{"compound": "Hf3GeO8", "space_group": "#115", "method": "hybrid DFT (HSE06)", "computed Eg (direct) [eV]": 2.489}
{"compound": "ordered Mg0.5Cd0.5S", "space_group": "#160", "method": "HSE06@PBE", "computed Eg (direct) [eV]": 2.894}
{"compound": "YSb", "space_group": "#216", "method": "hybrid DFT (HSE06)", "computed Eg (direct) [eV]": 2.156}
{"compound": "H", "space_group": "#65", "system": "+1.5% shear strain between [010] and [100]", "method": "r²SCAN+D3(BJ)", "computed Eg (direct) [eV]": 9.482, "experimental value": "H2 (solid, P63/mmc): optical gap = 10.9 eV (electronic excitation threshold at zero pressure)"}
{"compound": "SiO2", "space_group": "C2221", "system": "+3% uniaxial strain along [001], other dimensions held", "method": "GW (G0W0 from PBE)", "computed Eg (direct) [eV]": 8.747, "experimental value": "unstrained SiO2 (P42/mnm): optical gap = 8.75 eV (single crystal, 290 K, optical absorption threshold)"}
{"compound": "NaBiZr2O6", "space_group": "#146", "system": "+2% biaxial strain in the (10-10) plane, other dimensions held", "method": "HSE06@PBE", "computed Eg (direct) [eV]": 4.808}
{"compound": "ordered In0.5Ga0.5Se", "space_group": "#187", "method": "HSE06@PBE", "computed Eg (direct) [eV]": 1.069}
{"compound": "6H-SiC", "space_group": "#186", "system": "started as P63mc (form 2)", "method": "HSE06@PBE", "computed Eg (direct) [eV]": 4.187, "experimental value": "SiC (cubic, F-43m): smallest direct gap = 6.0 eV (300 K)"}